Calculated properties

We ran GGA-PBE on orthorhombic GaIn2Sb3 in Imm2, #44 (+1.6% axial strain in the [010] direction) and found that its average volume per atom is 35 Å^3/atom.
When ZnSiN2 in P-6m2 is calculated with DFT-LDA, the average volume per atom is 11 Å^3/atom.
We ran DFT-LDA on orthorhombic C2PbSi in Pmm2, #25 (pressurized to 0.5 GPa) and found that its average volume per atom is 15 Å^3/atom.
We ran GGA-PBE on hexagonal HfN2Zr in P-6m2, #187 (+1.2% axial strain in the [0001] direction) and found that its average volume per atom is 12 Å^3/atom.
When hexagonal MoS2Se2Ti in P-6m2, #187 is calculated with PBE+D3(BJ), the average volume per atom is 19 Å^3/atom.
We ran DFT-LDA on hexagonal O6ReSe in P6/mmm, #191 and found that its average volume per atom is 14 Å^3/atom.
When In2GaAs3 in P3m1 is calculated with GGA-PBEsol, the average volume per atom is 26 Å^3/atom.
When orthorhombic BiSr in Cmcm, #63 (pressurized to 6 GPa) is calculated with PET-OMAD-S (machine-learned potential), the average volume per atom is 31 Å^3/atom.
When hexagonal O3TeTi4 in P-6m2, #187 is calculated with PBE+U, the average volume per atom is 13 Å^3/atom.
We ran GGA-PBEsol on trigonal AuLiSn2 in P-3m1, #164 (-1% axial strain in the [0001] direction) and found that its average volume per atom is 22 Å^3/atom.
When MgSnO2 in P4mm (at 1 GPa) is calculated with PET-OMat-S+D3(BJ) (machine-learned potential), the average volume per atom is 16 Å^3/atom.
When bcc Ta (+1% equibiaxial strain in (001)) is calculated with GGA-PBEsol, the average volume per atom is 18 Å^3/atom. When unstrained Ta (Im-3m) is measured, the volume is 18.01 Å³/atom (diffraction).